Calculations on Mo3HSF23 (I4mm) with HSE06 hybrid DFT yield a computed band gap Eg of 4.78 eV. With HSE06 hybrid DFT, we obtain for BS (C2/m) a computed band gap Eg of 3.43 eV. Experimentally, BS (rhombohedral (r-BS), R-3m) has an optical gap of 3.1 eV (powder, absorption onset at 400 nm, p-type, UV-vis absorption). With DD-RSH-CAM with spin-orbit coupling, we obtain for CuAlTe₂ (I4̄2d) a computed band gap Eg of 2.37 eV. When it is measured, the band gap is 2.06 eV. Calculations on K₂ZrO₂(O₂) (P1̄) with an optimally tuned hybrid with spin-orbit coupling yield a computed band gap Eg of 7.31 eV. With HSE06 hybrid DFT, we obtain for ZrTiMoO₇ (P2₁/c) a computed band gap Eg of 3.97 eV. With r2SCAN meta-GGA, we obtain for Zr₂SnO₅ (P2₁/c) a computed band gap Eg of 2.72 eV. Calculations on MgSnF₄ (C2) with HSE06 hybrid DFT yield a computed band gap Eg of 4.44 eV. With HSE06 hybrid DFT, we obtain for HgTiO₃ (C2/m) a computed band gap Eg of 3.28 eV. With r2SCAN meta-GGA, we obtain for Cd₄Ta₂O₉ (P3̄c1) a computed band gap Eg of 2.54 eV. Calculations on Cs₂Ni₅Mn₂Al₂O₁₄ (P1̄) with r2SCAN+U+rVV10 yield a computed band gap Eg of 1.90 eV. With HSE06 hybrid DFT, we obtain for GdYAl2O6 (Pmn21) a computed band gap Eg of 6.99 eV. Calculations on BaSn(BO₃)₂ (R3̄) with HSE06 hybrid DFT yield a computed band gap Eg of 5.72 eV. Calculations on Na₁₁Sb₃S₁₆ (P1) with HSE06 hybrid DFT yield a computed band gap Eg of 2.87 eV. Calculations on MgIn₂N₂ (P6₃/mmc) with HSE06 hybrid DFT yield a computed band gap Eg of 1.08 eV. With HSE06 hybrid DFT, we obtain for LiSrAs (P6₃/mmc) a computed band gap Eg of 1.86 eV. Calculations on Ca₂TeO₅ (Pnma) with HSE06 hybrid DFT yield a computed band gap Eg of 3.85 eV. Calculations on Ba5MgSc2Mo2O15 (R-3m) with HSE06 hybrid DFT yield a computed band gap Eg of 3.30 eV. Calculations on Ca₅TeS₄ (R3̄m) with r2SCAN meta-GGA yield a computed band gap Eg of 1.44 eV. With HSE06 hybrid DFT, we obtain for LaLuS3 (Pnma) a computed band gap Eg of 3.34 eV. With HSE06 hybrid DFT, we obtain for Sc₂O₃ (Pbcn) a computed band gap Eg of 5.40 eV. Measurements on Sc2O3 (Ia-3) find a band gap of 6.0 eV (approximate). With r2SCAN meta-GGA, we obtain for NaAlC (P4/nmm) a computed band gap Eg of 2.44 eV. With HSE06 hybrid DFT, we obtain for Pb21IrV6O28(PO4)7 (R3) a computed band gap Eg of 2.44 eV. Calculations on GeSi₁₃C₁₄ (P3) with HSE06 hybrid DFT yield a computed band gap Eg of 3.17 eV. With HSE06 hybrid DFT, we obtain for TlCaAl3Si5O16 (P-1) a computed band gap Eg of 5.63 eV. Calculations on Na₂Sn(OH)₆ (R3̄) with HSE06 hybrid DFT yield a computed band gap Eg of 5.39 eV. Calculations on CuMgSi₃N₅ (Cc) with DD-r2SCANH with spin-orbit coupling yield a computed band gap Eg of 3.81 eV. Calculations on Sr₁₂BiV₇O₃₂ (P1) with HSE06 hybrid DFT yield a computed band gap Eg of 3.98 eV. With HSE06 hybrid DFT, we obtain for Na26ScNb7O32 (P1) a computed band gap Eg of 4.47 eV. With HSE06 hybrid DFT, we obtain for W₂Se₃S (P6₃/mmc) a computed band gap Eg of 1.49 eV. Calculations on TlI-type AgCl (Cmcm) with HSE06 hybrid DFT yield a computed band gap Eg of 1.88 eV. When AgCl (Fm-3m) is measured, the band gap is 3.2 eV (298 K). With HSE06 hybrid DFT, we obtain for LuAuO₂ (R3̄m) a computed band gap Eg of 3.55 eV. With r2SCAN meta-GGA, we obtain for Mg₁₄BeAl (P4/mmm) a computed band gap Eg of 0.00 eV.